Al3SbAs2 (Cm) by PBE => V/N 25.6 Å3/atom
niobium pentoxide (Nb2O5) (Pbam) by PBE => V/N 17.7 Å3/atom; vs experiment: Nb2O5 (C2/c): volume 11.91 Å³/atom (diffraction)
niobium disulfide (NbS2) (P6_3/mmc), Bi substitutional on Nb (Bi_Nb), 1 of 8 replaced by vdW-DF (remark: doubtful: it includes the strain energy of another functional's geometry) => substitution energy 4.53 eV
Bi2Sb2S3Te3, Pb substituting for Sb (site 1 of 2) in a sheet, 1 in 4 by HSE06 => vacuum work function 5.87 eV
ScInAl2O6 (R3), neutral Al vacancy (site 2 of 2), 40-atom cell, from the pure elements by r2SCAN => defect formation enthalpy ΔH_f 12.99 eV
HgBa2CuO4 (P4/mmm), neutral O vacancy (V_O) (5-fold site), 32-atom supercell by r2SCAN => average outward movement of the atoms coordinating the defect site -0.106 angstrom, maximum host-atom displacement 0.163 angstrom
orthorhombic ruthenium diboride by BLYP => density of electronic states g(E) within roughly 0.2 eV on either side of the Fermi level 0.213 states/eV per atom
MgScB4 (Pmmm), neutral B vacancy (V_B) (site 1 of 2), 24-atom supercell by PBE => density of electronic states g(E) within roughly 0.4 eV on either side of the Fermi level 0.291 states/eV per atom
LaRh2InSb(100) surface (I4mm), d_slab = 6.6 Å by PBEsol => density of electronic states g(E) within roughly 0.2 eV on either side of the Fermi level 0.506 states/eV per atom
HfZrSe3Te (Pm) by r2SCAN+rVV10 (remark: doubtful) => density of electronic states g(E) within roughly 0.2 eV on either side of the Fermi level 0.068 states/eV per atom
InGaS2 (R3m), sheet, 4 layers by HSE06@PBE (remark: doubtful) => E_vac − E_CBM 4.98 eV
ZrTiSi4(010) surface (Pmmn), d_slab = 7.2 Å by LDA => density of electronic states g(E) within roughly 0.2 eV on either side of the Fermi level 0.360 states/eV per atom
In6TeSe3S2, Bi substituting for S in a sheet, 1 in 6 by PBEsol (remark: doubtful) => vacuum work function 5.61 eV
HfCd (P4/nmm), (110) surface, 8.6 Å film by PBEsol => density of electronic states g(E) within roughly 0.2 eV on either side of the Fermi level 0.792 states/eV per atom
RbAgO (I4/mmm), Co substitutional on Ag (Co_Ag), 1 of 12 replaced by LDA (remark: doubtful: it includes the strain energy of another functional's geometry) => substitution energy -0.08 eV
La2Cu2Cd (Cmmm) by SevenNet-l3i5 (machine-learned potential) => V/N 24.5 Å3/atom